Calculations on rocksalt InN with GFN1-xTB (tight binding) (remark: without LO-TO splitting) yield a highest zone-center phonon frequency of 257 cm-1. As measured, InN (F-43m) has a highest zone-centre phonon of 457 cm⁻¹ (film, Raman scattering).
Calculations on hexagonal SiGe in P6₃/mmc with DFT-PBEsol yield a density of states within about 0.2 eV of the Fermi level of 0.346 states/eV per atom, a mean Fermi velocity of 11.72 10⁵ m/s and an energy relative to the I-4m2 structure of 258.8 meV/atom.